Calculated properties

compound & space group & system & experiment & theory & calculated band-gap energy [eV] \\
\hline
WMoO$_6$ & No. 74 & (100)-plane biaxial strain: +1% & - & PBEsol & 0.17 \\
lead sesquioxide & No. 63 & - & - & PBE0@PBE & 2.39 \\
Hf$_3$TiS$_8$ & - & atomically thin sheet, under an in-plane biaxial strain of -2% & - & PBEsol & 0.35 \\
rock-salt SnSe & Fm-3m & - & SnSe (B29, Pnma): band gap = 0.88 eV & HSE06 & 0.28 \\
Ta3Nb3C2N4 & Cm & -1% biaxial strain in the (001) plane & - & r2SCAN & 0.00 \\
Ag$_2$MgZnH$_6$ & No. 225 & - & - & PBE & 0.00 \\
Pb$_3$SeTe$_2$ & No. 164 & pressurized to 3 GPa & - & r2SCAN & 0.82 \\
Na$_2$NiCoAs$_2$ & No. 115 & (110)-plane biaxial strain: -2.25% & - & PBE & 0.00 \\
alpha-Ga2O3 & R-3c & at 2 GPa & Ga2O3 (α, corundum, R-3c) at ambient pressure: band gap = 5.1 eV & PBE0@PBE & 5.24 \\
ScCu$_2$InO$_4$ & No. 164 & - & - & PBEsol & 0.73 \\
Y$_2$GeSiO$_7$ & No. 8 & - & - & revPBE & 4.74 \\
15R-SiC & R3m & +2.4% biaxial strain in the (0001) plane & unstrained SiC (15R, R3m): band gap = 3.02 eV (0 K, indirect) & revTPSS & 1.67 \\
TaNb5AsP5 & Cm & +0.75% shear strain between [001] and [010] & - & rSCAN & 0.00 \\
AlGaN2 & P3m1 & -0.5% uniaxial strain along [1-100] & - & PBE & 2.68 \\
KAlZr$_2$O$_6$ & No. 38 & - & - & PBEsol & 3.25 \\
Hf$_2$PtNiSn$_2$ & No. 160 & - & - & GW (G0W0 from PBE) & 0.95 \\
ScLuAl$_2$O$_6$ & No. 164 & strained +2.25% in shear between [0001] and [1$\bar{1}$00] & - & SCAN & 4.59 \\
ordered Ba$_{0.5}$Sr$_{0.5}$HfO$_{3}$ & P4/mmm & under biaxial strain of +0.75% in the (001) plane & - & HSE06@PBE & 5.41 \\
GeSe & F-43m & - & GeSe (orthorhombic, Pnma): band gap = 1.16 eV & rev-vdW-DF2 & 0.00 \\
GeSi$_{11}$ & No. 25 & +3% [010] uniaxial strain, lateral dimensions fixed & - & GFN1-xTB (tight binding) & 0.39 \\
GaAl2Sb3 & P3m1 & -2.4% uniaxial strain along [0001] & - & GW (G0W0 from PBE) & 0.58 \\
Zr3Ti3In2C2 & P-4m2 & +2.25% biaxial strain in the (001) plane, other dimensions held & - & r2SCAN & 0.00 \\
yttrium orthoaluminate & No. 155 & - & - & HSE06 & 5.94 \\
VTa$_2$N$_3$ & No. 187 & - & - & PBEsol & 0.00 \\
SrPbTi$_2$O$_6$ & No. 25 & strained +1.5% in shear between [001] and [100] & Pb0.5Sr0.5TiO3 (alloy): optical gap = 3.55 eV (film) & HSEsol & 3.36 \\
Al$_4$Te$_2$SeS & No. 156 & in the unit cell of Ga$_4$Te$_2$SeS & - & PBE+D3(BJ) & 0.68 \\
Ta2Nb2VN5 & Imm2 & at 2 GPa & - & PBEsol & 0.00 \\
monoclinic KO$_3$Cl & - & - & band gap = 8.0 eV (reflection and photoemission yield spectra) & HSE06 & 7.18 \\
Cd$_2$SSe & No. 156 & P3m1 ordering, 50% unlike pairs & - & PBE0@PBE & 2.33 \\
Al$_2$AgCuCl$_8$ & No. 81 & - & - & SCAN & 2.82 \\
La$_2$Ti$_2$O$_5$Se & No. 123 & - & - & PBEsol & 0.00 \\
Mo₃ReS₈ & P-6m2 & pressure: 6 GPa & - & PBE+D3(BJ) & 0.00 \\